Simulation summary

compound & space group & case & measured & method & remark & result \\
\hline
CaLa3Rh2Si2 & P1, No. 1 & - & - & SevenNet-l3i5 (machine-learned potential) & - & cell volume per atom 25 Å^3/atom \\
SnTeS4 & P-1, No. 2 & +0.5% equibiaxial strain in (100) & - & rev-vdW-DF2 & - & cell volume per atom 24 Å^3/atom \\
IrCoSi & P4/nmm, No. 129 & - & - & r2SCAN-L & - & cell volume per atom 12 Å^3/atom \\
WP2 & Cmc21 & - & volume = 14.64 Å³/atom (diffraction) & PBEsol & - & cell volume per atom 15 Å^3/atom \\
Ti5Co2 & C2/c, No. 15 & at 15 GPa & - & HSE06 & doubtful: the average over energy may be far from the value at the Fermi level itself, and can even change the other way & density of states within about 0.4 eV of the Fermi energy 0.410 states/eV per atom \\
GaBiTe2 & R-3m, No. 166 & - & - & r2SCAN & - & heat of formation -0.2 eV per atom \\
E-phase TiNiSi & - & -2% uniaxial deformation along [100] & TiNiSi (Pnma): a = 6.139 Å (powder, Guinier X-ray diffraction, on the paper's own axes) & r2SCAN & - & cell parameter a 6.009 Å; cell length b 3.670 Å; cell parameter along the c axis 6.992 Å; crystallographic density D_x 5.800 g/cm3; average nearest-neighbor distance ⟨d_NN⟩ 2.385 Å; shortest Si–neighbor distance in the first coordination shell 2.297 Å \\
Ga7AlSe5S3 & P3m1, No. 156 & +0.75% equibiaxial strain in (0001) & - & rev-vdW-DF2 & - & computed minimum vertical band gap 0.825 eV \\
MgZnMo2N4 & P-3m1, No. 164 & -2.4% uniaxial deformation along [0001] & - & r2SCAN+rVV10 & - & computed minimum vertical band gap 2.054 eV \\
Pt2Al & Pnma, No. 62 & - & - & r2SCAN & - & cell volume per atom 15 Å^3/atom \\
La4CoBiSb & Amm2, No. 38 & +1.5% uniaxial deformation along [100] & - & r2SCAN & - & cell volume per atom 31 Å^3/atom \\
Li8SnGeO8 & Amm2, No. 38 & - & - & DD-RSH-CAM & - & E_onset (α = 10 μm⁻¹) 7.436 eV; R at 589 nm 5.282 %; n(589 nm) 1.597; imaginary part of the refractive index at 589 nm 0.000; n(193 nm) 1.777; imaginary part of the refractive index at 193 nm 0.000 \\
Ga2GeN & P63/mmc & - & - & MACE-MPA-0 (machine-learned potential) & - & frequency of the lowest Γ-point optical mode (negative values denote imaginary frequencies) -95.19 1/cm \\
Au5NiAs & P4/mmm, No. 123 & - & - & HISS & doubtful: it relaxed to a cell whose proportions differ from the given one's by over 8% & elastic tensor component C33 133.3 GPa; elastic tensor component C44 24.44 GPa; Poisson's ratio (Voigt–Reuss–Hill average) 0.425; longitudinal sound speed in the polycrystalline material 3.099 km/s; polycrystalline shear wave velocity 1.117 km/s; θ_D from elastic constants 145.1 K \\
Cu4CdHgBr8 & Amm2, No. 38 & - & - & optB88-vdW & - & cell volume per atom 27 Å^3/atom \\
Ti2Co3Al & P4/mmm, No. 123 & -2.25% equibiaxial strain in (001) & - & LDA & doubtful & ΔE vs. the undeformed cell 2.833 meV per atom; average in-plane normal stress (+ tensile, − compressive) -1.300 GPa \\